Computed values

Crystal & Symmetry & System & Method & Remark & Result & observed \\
\hline
orthorhombic MgB$_{4}$ (magnesium tetraboride) & Pnma & - & MS-PBEl & - & direction-averaged hole mass m$_{h}$ (harmonic mean) 0.270 m_0 & - \\
rhombohedral Al$_{2}$Co$_{4}$FeCr & R-3m & - & optB88-vdW & - & electronic density of states near the Fermi level (within about 0.2 eV) 0.597 states/eV per atom; spin polarisation near the Fermi level 96.20 %; largest atomic spin magnetic moment 2.662 μ_B & - \\
anatase titanium dioxide & - & (001) biaxial strain, ε = -2% & WC & - & theoretical VBM–CBM gap 2.32 eV & unstrained TiO2 (anatase, I41/amd): band gap = 3.2 eV (bulk value) \\
wolframite-type indium tantalate & - & (001) biaxial strain, ε = -1% & r²SCAN & doubtful & direction-averaged hole mass m$_{h}$ (harmonic mean) 2.002 m_0 & - \\
monoclinic Al$_{3}$In$_{2}$Sc$_{2}$N$_{7}$ & Cm & - & PBEsol & doubtful & direction-averaged hole mass m$_{h}$ (harmonic mean) 1.065 m_0 & - \\
orthorhombic PdZr$_{2}$Si$_{2}$ & Immm & - & PBEsol & - & atomic volume 16.7 Å³/atom & - \\
cubic Ti$_{3}$Si & Fm-3m & - & PBEsol & - & E$_{form}$ -0.37 eV/atom & - \\
orthorhombic ReTaTe$_{4}$ & Pmmn & - & optB88-vdW & doubtful: it includes the strain energy of another functional's geometry & E$_{form}$ -0.12 eV/atom & - \\
inverse perovskite InSc$_{3}$N & - & uniaxial [001] strain of +1% & mBEEF & - & atomic volume 18.0 Å³/atom & unstrained InSc3N (Pm-3m): volume = 17.60 Å³/atom (diffraction) \\
monoclinic NbSeBr$_{2}$ & C2 & - & r²SCAN+rVV10 & - & theoretical VBM–CBM gap 1.17 eV & - \\
rhombohedral HfCrF$_{6}$ & R-3 & - & PBEsol+DMFT & - & maximum dynamically screened moment of a d shell in the paramagnetic state 3.917 μ_B; largest instantaneous d-shell moment m$_{inst}$ 3.941 μ_B & - \\
Ir12Co2Ni & I4/m & +1.6% biaxial strain in the (001) plane & PBEsol & - & electronic density of states near the Fermi level (within about 0.4 eV) 1.166 states/eV per atom; spin polarisation near the Fermi level -2.04 %; largest atomic spin magnetic moment 1.189 μ_B; ΔE vs. the undeformed cell 11.78 meV per atom; mean biaxial stress (tension positive) 8.517 GPa & - \\
rhombohedral Zn$_{6}$MgSe$_{5}$Te$_{2}$ & R3m & ε$_{biax}$ = +1.6% in the (0001) plane, all other strains zero & r²SCAN & - & CBM effective mass 0.12 m_0 & - \\
rhombohedral CoSnO$_{3}$ (cobalt metastannate) & R-3 & uniaxial [0001] strain of -3%, laterally clamped & PBEsol & - & magnetic moment 0.60 μB/atom & - \\
cubic Cs$_{2}$PoI$_{6}$ & Fm-3m & (110) biaxial strain, ε = +3% & PBEsol & - & ΔE vs. the undeformed cell 4.995 meV per atom; mean biaxial stress (tension positive) 0.554 GPa & - \\
RbKMg2BiSb & Amm2 & - & SevenNet-0 (machine-learned potential) & - & transverse acoustic velocity v$_{T}$ in polycrystalline form 1.542 km s⁻¹; elastic Debye temperature θ$_{D}$ 155.3 K & - \\